First-principles data

Cu9Sc5Se12 [Pm] was studied in r2SCAN+rVV10, where its formation energy per atom equals -1.00 eV/atom. Within r2SCAN, Sc4O3N [R-3m] (no spin) is found to have a formation energy per atom of -2.93 eV/atom. Within HSE06+D3, K2ZrO3 [Pnma] is found to have a V/N of 17.1 Å³ per atom. Experiment gives it a volume of 18.20 Å³/atom (diffraction). RbAgCdTe2 [I-4m2] was studied in Boltzmann equation in r2SCAN+rVV10, where its mean phonon Γ/ω at 300 K (r2SCAN BTE) equals 15.28 %. Within r2SCAN, Sr2Sb2O5 [P21/m] is found to have a net magnetization of 0.00 Bohr magnetons per atom. BeAlAsTe [R3m] was studied in DD-r2SCANH with spin-orbit coupling, where its calculated band gap equals 2.43 eV. a (100)-oriented PbMo3Te3 surface [Imma] was studied in r2SCAN+rVV10, where its specific surface energy equals 0.31 J m-2. Within Boltzmann equation in PET-OMat, on a structure that the potential relaxed and DFT didn't, Mg3V2F10 [C2/m] (temperature: 300) is found to have a Tr(κL)/3 at 300 K (BTE, ML interatomic potential) of 9.08 W/m·K, a BTE-calculated κ_latt in the direction of easiest heat flow at 300 K (ML interatomic potential) of 14.76 W/m·K, a lowest directional lattice thermal conductivity at 300 K from the Boltzmann transport equation with a machine-learning interatomic potential of 5.99 W/m·K, a ratio of κL along the most conductive direction to that along the least conductive at 300 K (Boltzmann transport, ML interatomic potential) of 2.47, an orientation-averaged phonon thermal conductivity at 300 K excluding phonon-isotope scattering (BTE with MLIP force constants) of 9.12 W/m·K and an average phonon linewidth-to-frequency ratio at 300 K from the Boltzmann transport equation with a machine-learned interatomic potential of 1.59 %.